Crystal & Space group & System & experimental value & Theory & Remark & Result \\
\hline
(100)-oriented MnMg4STe4 surface & I-4 & 19.7 Å film & - & r2SCAN & - & ionization potential (IP) 5.3 eV \\
ScYCS & R3m & silicon-for-carbon substitution, 1 in 13 & - & optB86b-vdW & - & computed HOMO-LUMO gap 0.000 eV \\
FeMnSi2 & P21 & neutral hydrogen interstitial, 32-atom cell, from the pure elements & - & HSE06 & doubtful: it includes the strain energy of another functional's geometry & ΔE_f 0.9 eV \\
Mn3Fe3Ni & R3m & neutral Mn-on-Ni antisite, 28-atom cell & - & BEEF-vdW & doubtful: the cells may be in different spin or electronic states, so their differences needn't come from the stated change & DOS near E_F (about ±0.4 eV) 1.241 states/eV per atom; spin polarization around the Fermi energy -18.34 %; cell spin magnetic moment 42.15 μ_B \\
orthorhombic SiS2 & Ibam & antimony-for-silicon substitution, 1 in 12 & - & HSE06+D3(BJ) & - & computed widest gap in the density of states around E_F 1.886 eV; computed HOMO-LUMO gap 1.225 eV; cell spin magnetic moment 1 μ_B; largest single-site spin moment (m_max) 0.214 μ_B \\
Mg3RhCu2 & P4/mmm & (110) surface, 6.6 Å film & - & PBEsol & doubtful & DOS near E_F (about ±0.2 eV) 0.336 states/eV per atom \\
MgZn2S3 & P31m & Br substituting for S (next to 4 Zn), 1 in 18 & - & r2SCAN & - & computed widest gap in the density of states around E_F 2.965 eV; computed HOMO-LUMO gap 0.000 eV \\
IrNiSr3O6 & R-3c & - & ordered moment 1.5 μB (rhombohedral chain structure (K4CdCl6-type), for Ni, 2 K, neutron powder diffraction) & r²SCAN+rVV10 & - & largest single-site spin moment (m_max) 1.657 μ_B \\